According to DFT-PBE, Ba$_{2}$TiSnO$_{6}$ (Pmm2) ((010) biaxial strain, ε$_{∥}$ = +1%, ε$_{⊥}$ = 0) has a strain energy of 2.158 meV per atom and an average in-plane normal stress (+ tensile, − compressive) of 2.696 GPa.
At the DFT-PBE level, CaNi$_{2}$Ge$_{2}$ (I4/mmm) shows a V/N of 17 Å³ per atom.
According to DFT-PBE, AlTaO4 (P-4m2) (remark: doubtful) has a conduction-band effective mass of 0.83 m0.
According to DFT-PBE, a freestanding sheet of W$_{2}$Se$_{3}$Te has a conduction-band effective mass of 0.42 m0.
At the DFT-PBEsol level, 6H-silicon carbide (+3% strain applied along the [0001] axis) shows a unit-cell edge length a of 3.076 angstrom, a lattice constant c of 15.60 angstrom, a mass density of 3.124 g/cm³, an average nearest-neighbor distance of 1.896 angstrom, a shortest C–neighbor distance in the first coordination shell of 1.895 angstrom and a maximum first-shell bond length around carbon of 1.942 angstrom. As measured, unstrained SiC (6H, P63mc) has a density of 3210 kg/m³ (300 K). As measured, unstrained SiC (α, P63mc) has a = 3.08, c = 15.1 Å (298 K).
According to PBE0, rutile germania (P4$_{2}$/mnm) has a calculated direct gap E$_{g}$,dir of 3.952 eV. As measured, it has a band gap of 4.68 eV (rutile).
At the hybrid DFT (HSE06) level, chalcopyrite lithium indium telluride (I$\bar{4}$2d) ((001) biaxial strain, ε$_{∥}$ = +4.5%, ε$_{⊥}$ = 0) shows a calculated direct gap E$_{g}$,dir of 1.930 eV. When unstrained LiInTe2 (tetragonal, I-42d) is measured, the band gap is 1.5 eV (direct).
At the DFT-PBEsol level, In2Al5As5Sb2 (Cm) (on the lattice of Ga2Al5As5Sb2) shows an average nearest-neighbor distance of 2.482 angstrom and an In-site bond length averaged over the 4 nearest neighbours of 2.661 angstrom.
According to DFT (LDA), Ti$_{3}$CoSi$_{8}$ (Pm$\bar{3}$m) (remark: doubtful: it includes the strain energy of another functional's geometry) has a ΔH$_{f}$ of -0.2 eV/atom.
According to PET-OMAD-S (machine-learned potential), Ca$_{5}$Cl$_{2}$Br$_{8}$ (P4/n) has a min. optical phonon freq. at Γ (imag. as negative) of 35.54 1/cm.
According to PET-OMat-S (machine-learned potential), PdAuGe$_{2}$ (Pmn2$_{1}$) has a min. optical phonon freq. at Γ (imag. as negative) of 40.92 1/cm.
According to DFT-PBEsol, germanium diselenide (P6$_{2}$22) has a V/N of 34 Å³ per atom.
At the PET-OMat-S (machine-learned potential) level, CuPt-ordered InGaSb$_{2}$ ((0001) biaxial strain, ε$_{∥}$ = +2%, ε$_{⊥}$ = 0) (remark: without LO-TO splitting) shows a maximum zone-center phonon frequency (no LO-TO splitting) of 184 1/cm.
According to DFT (r2SCAN), HfPtS$_{4}$ (P2/m) has a conduction-band effective mass of 0.43 m0.
At the DFT-PBE level, pyrophanite (MnTiO3) (R-3) (remark: doubtful) shows a conduction-band effective mass of 2.41 m0.
According to PBEsol+D3(BJ), Bi2Te3 (R-3m) has a calculated VBM–CBM gap of 0.2 eV. Measurements on it find a band gap of 0.15 eV (rhombohedral tetradymite, spectroscopy).
According to DFT (LDA), zinc-blende scandium mononitride has a calculated direct gap E$_{g}$,dir of 2.306 eV. Measurements on ScN (rock-salt, Fm-3m) find a smallest direct gap of 2.1 eV.
According to DFT-PBE, HfSiC$_{2}$ (Cm) has a calculated direct gap E$_{g}$,dir of 0.917 eV.
At the DFT (LDA) level, WMo3O12 (Pm) shows a V/N of 12 Å³ per atom.
At the PET-MAD-S 1.6 (machine-learned potential) level, PZO (P4mm) ((001)-plane biaxial strain: -1%) (remark: without LO-TO splitting) shows a maximum zone-center phonon frequency (no LO-TO splitting) of 560 1/cm.
At the HSE06@PBE level, SrCdF$_{4}$ (P4/mmm) (at the lattice parameters of SrPbF$_{4}$) shows a calculated VBM–CBM gap of 5.6 eV.
At the MACE-MPA-0 (machine-learned potential) level, MgCdAl$_{4}$O$_{8}$ (F$\bar{4}$3m) (remark: without LO-TO splitting) shows a maximum zone-center phonon frequency (no LO-TO splitting) of 791 1/cm.
According to PBE+D3(BJ), Sr$_{2}$CuO$_{2}$I$_{2}$ (I4/mmm) (-2.4% strain along the [110] axis, no transverse cell relaxation) has a strain energy of 5.403 meV per atom and a σ (uniaxial, tension positive) of -3.127 GPa.
According to DFT (LDA), MgCdO2 (P4/nmm) has a V/N of 11 Å³ per atom.